Na2Cd(SO4)2 (C2/c): calculated and measured properties

Volume
- calculated, r²SCAN+rVV10: 12.13 Å³/atom
- calculated, r2SCAN: 12.43 Å³/atom
- experiment: 12.52 Å³/atom (294 K, diffraction)